DFT results

[DFT-r2SCAN] GdRh₅ [P6/mmm]: bulk modulus B0 = 196 GPa
[DFT-r2SCAN] Ca₂Cu₂Pd [Immm]: bulk modulus B0 = 64 GPa
[DFT-r2SCAN] AuFe₄Nb [F4̄3m]: bulk modulus B0 = 162 GPa
[DFT-r2SCAN] Cs [Im3̄m]: bulk modulus B0 = 2 GPa [measured: bulk modulus 2 GPa (298 K, isothermal)]
[DFT-r2SCAN] CaGe₂NiRu [I4̄m2]: bulk modulus B0 = 107 GPa
[r2SCAN+rVV10] GaS₃Si [P3̄1m]: bulk modulus B0 = 41 GPa
[DFT-r2SCAN] CuHf₂Pt₃ [P4mm]: bulk modulus B0 = 194 GPa
[DFT-r2SCAN] Al₂CoGaIr₂Ti₃ [Amm2]: bulk modulus B0 = 186 GPa
[DFT-r2SCAN] HfO₆Se₂ [P2₁/c]: bulk modulus B0 = 42 GPa
[DFT-r2SCAN] La₄O₄S₃ [Amm2]: bulk modulus B0 = 85 GPa
[r2SCAN+rVV10] In₂Se₃TeZn [P1]: bulk modulus B0 = 36 GPa
[r2SCAN+U] Co₂O₇P₂ [P1̄]: bulk modulus B0 = 141 GPa
[DFT-r2SCAN] Rh₈Sb₄Y₃ [Fm3̄m]: bulk modulus B0 = 159 GPa
[r2SCAN+U+rVV10] (NH₄)₂Mn₃(P₂O₇)₂·2H₂O [P2₁/c]: bulk modulus B0 = 57 GPa
[DFT-r2SCAN] La2Cu3AuAl4 [P-4m2]: bulk modulus B0 = 91 GPa
[DFT-r2SCAN] AlMg₃ [Pm3̄m]: bulk modulus B0 = 48 GPa
[DFT-r2SCAN] SmOF [R-3m]: bulk modulus B0 = 141 GPa
[r2SCAN+U] NiAl2O4 [Cm]: bulk modulus B0 = 221 GPa
[DFT-r2SCAN] La2OS2 [P21/c]: bulk modulus B0 = 81 GPa
[DFT-r2SCAN] In₂MgRh₄Sc [P4/mmm]: bulk modulus B0 = 159 GPa
[DFT-r2SCAN] C₂CaRu₂ [I4/mmm]: bulk modulus B0 = 117 GPa
[DFT-r2SCAN] AlCuLa₂Se₅ [Cmc2₁]: bulk modulus B0 = 64 GPa
[DFT-r2SCAN] GeMg₂ [P6̄2m]: bulk modulus B0 = 58 GPa [measured: GeMg2 (Fm-3m): bulk modulus 54.6 GPa (single crystal, from measured single-crystal elastic constants)]
[DFT-r2SCAN] Mg₂O₅W [Cmcm]: bulk modulus B0 = 133 GPa
[DFT-r2SCAN] Bi₃MgPd₁₂ [P4/mmm]: bulk modulus B0 = 142 GPa
[DFT-r2SCAN] Ag₃In₉Sr [C2/m]: bulk modulus B0 = 50 GPa
[r2SCAN+rVV10] C₉H₁₅NO₇S [P1]: bulk modulus B0 = 15 GPa
[DFT-r2SCAN] AgBa₂Ge₃Zn₄ [P4̄m2]: bulk modulus B0 = 59 GPa
[DFT-r2SCAN] CaO₁₀P₂Zn₂ [C2/c]: bulk modulus B0 = 52 GPa
[DFT-r2SCAN] Cr2B [C2/m]: bulk modulus B0 = 300 GPa
[DFT-r2SCAN] ZrIr4Sn6 [I-42m]: bulk modulus B0 = 142 GPa
[DFT-r2SCAN] GdMgAg [P-62m]: bulk modulus B0 = 59 GPa